| Formula | Space group | Method | Formation energy from the elements [eV/atom] | experiment |
|---|---|---|---|---|
| K2U2O7 | P21/c | r2SCAN meta-GGA | -3.08 | K2U2O7 (R-3m): formation enthalpy = -3250.5 kJ/mol (298.15 K, solution calorimetry) |
| Hf2Te3 | C2/m | r²SCAN+rVV10 | -0.87 | - |
| Hf2RuPdBi2 | I-42d | r2SCAN meta-GGA | -0.51 | - |
| GaP | P4_2/mnm | r2SCAN meta-GGA | -0.43 | GaP (F-43m): formation enthalpy = -103.2 kJ/mol (298 K, tin solution calorimetry) |
| CuCrHfS4 | P2/m | r2SCAN meta-GGA | -1.17 | - |
| Mg4FeRh5 | P4/mmm | r2SCAN meta-GGA | -0.44 | - |
| V7Fe6B8 | P6/m | r2SCAN meta-GGA | -0.55 | - |
| C16H8F4I2N2S | C2/c | r²SCAN+rVV10 | -0.16 | - |
| CsEuP4O12 | P21/c | r2SCAN meta-GGA | -2.57 | - |
| MoNi2Au | P4/mmm | r2SCAN meta-GGA | 0.06 | - |
| Rb2IF | P4/nmm | r²SCAN+rVV10 | -2.31 | - |
| UV2O8 | Pnma | r2SCAN meta-GGA | -2.78 | - |
| LaCe(AsO4)2 | I-4m2 | r²SCAN+U | -2.68 | - |
| KCO2N5 | P21/c | r2SCAN meta-GGA | -0.13 | - |
| Pd3Cu2Zn4 | C2/m | r2SCAN meta-GGA | -0.35 | - |
| Rb3IrO4 | I4/mmm | r2SCAN meta-GGA | -1.36 | - |